DFT (PBE) predicts that W (space group Im-3m) has a volume of 16.0 Å³ per atom. Measurements on W (Im-3m) find a volume of 15.85 Å³/atom (298 K, diffraction). DFT (PBE) predicts that Ge2Si (space group C2/m) (at 4 GPa) has a longest distance from Si to its first shell of neighbours of 2.397 Å and a change in volume of -4.952 %.